Calculations on the point defect Bi_Sb× in Zr₆BiSb in #200 (32-atom supercell, referenced to the pure elements) with HSE06 (remark: doubtful: it includes the strain energy of another functional's geometry) yield an E_form of 0.7 eV.
With r²SCAN+rVV10, we obtain for the (100) surface of Ni6SnSe2 in I4mm (3.6 Å film) (remark: doubtful: it includes the strain energy of another functional's geometry) a specific surface energy of 1.5 J/m2.
Calculations on the FeCoPdNi (110) surface in #99 (3.6-Å-thick slab) with PBEsol yield a workfunction of 4.8 eV.
With rVV10, we obtain for the point defect Al_Ti in ZrTiSeTe₃ in #6 (1 out of 4) an energy of substitution of 1.5 eV.
With PET-OMAD-S (machine-learned potential), we obtain for WPd₈ in #139 an incompressibility of 208 GPa.
With r2SCAN, we obtain for a neutral Si vacancy (site 3 of 5) in Si5C in P2/m (24-atom cell) a density of states N(E) averaged over approximately EF ± 0.4 eV of 0.164 states/eV per atom.
Calculations on the CaPd₄Sn₂ (101) surface in #140 (11.6-Å-thick slab) with optPBE-vdW (remark: doubtful: it includes the strain energy of another functional's geometry) yield a specific surface energy of 1.1 J/m2.
Calculations on the point defect Cu_Zn× in Cu₃Zn in #12 (32-atom supercell, Zn-rich conditions) with SG4 (remark: doubtful: it includes the strain energy of another functional's geometry) yield an E_form of 0.4 eV.
With r²SCAN+D3(BJ), we obtain for the (100) surface of TiV5 in Cmmm (6.4 Å film) a specific surface energy of 3.0 J/m2.
Calculations on TiCo2Sn in P4/mmm with r2SCAN (remark: doubtful: it includes the strain energy of another functional's geometry) yield a formation enthalpy of -0.2 eV atom⁻¹. Experimentally, TiCo2Sn (Fm-3m) has a formation enthalpy of -154 kJ/mol (powder, 298 K, high-temperature direct synthesis calorimetry).
With r2SCAN, we obtain for Ba₂Mg₃AlGe₄ in #115 a formation enthalpy of -0.5 eV atom⁻¹.
Calculations on FeCo4Pt in P6/mmm with EAM (force field) yield a frequency of the lowest Γ-point optical mode (negative values denote imaginary frequencies) of -93.02 1/cm.
With r2SCAN, we obtain for Cr₃PtAu₄ in #65 (remark: not the ground state) an average volume per atom of 17 A^3/atom.
Calculations on the PtNi₂ (100) surface in #12 (3.9-Å-thick slab) with HSE06 yield a workfunction of 4.3 eV.
With PBEsol, we obtain for the point defect In_As× (site 1 of 5) in In₂Ga₂BAs₅ in #8 (calculated in a cell of 50 atoms) (remark: doubtful) a total spin magnetic moment of the cell of 0.132 Bohr magnetons and a maximum spin magnetic moment on a single atom of 0.008 Bohr magnetons.
Calculations on the point defect Sr_Y in Y₂ScAlN₄ in #12 (1 out of 8) with MS-B86bl (remark: doubtful: it includes the strain energy of another functional's geometry) yield an energy of substitution of 3.9 eV.
Calculations on the point defect V_Si× (next to 4 Si) in ordered Sn₀.₅Ge₀.₁₂₅Si₀.₃₇₅ in #160 (calculated in a cell of 32 atoms) with LDA (remark: doubtful: the average over energy may be far from the value at the Fermi level itself, and can even change the other way) yield a density of states N(E) averaged over approximately EF ± 0.4 eV of 0.208 states/eV per atom.
Calculations on the point defect Si_P (site 3 of 3) in B₅P₃AsSb in #160 (1 out of 12) with HSE06 yield an energy of substitution of 1.4 eV.
With PBEsol, we obtain for a neutral Mg-on-Nb antisite in MgNbZn2 in P4/mmm (32-atom cell) a density of states N(E) averaged over approximately EF ± 0.4 eV of 0.346 states/eV per atom.
Calculations on the Nb₂MnSi₂ (100) surface in #127 (6.3-Å-thick slab) with HISS (remark: not the ground state) yield a calculated VBM–CBM gap of 0.0 eV.
With MVS, we obtain for the BaSbAs (112̄0) surface in #156 (7.2-Å-thick slab) a workfunction of 3.1 eV.
Calculations on the potassium lanthanum sulfide (112̄0) surface in #166 (8.5-Å-thick slab) with r2SCAN yield a specific surface energy of 0.7 J/m2.
Calculations on the CeAl (110) surface in #63 (20.2-Å-thick slab) with PBEsol yield a specific surface energy of 1.3 J/m2.
With AM05, we obtain for a neutral Al-on-Ga antisite (site 2 of 2) in GaAlP2 in Pmm2 (48-atom cell, from the pure elements) (remark: doubtful: it includes the strain energy of another functional's geometry) an E_form of -0.2 eV.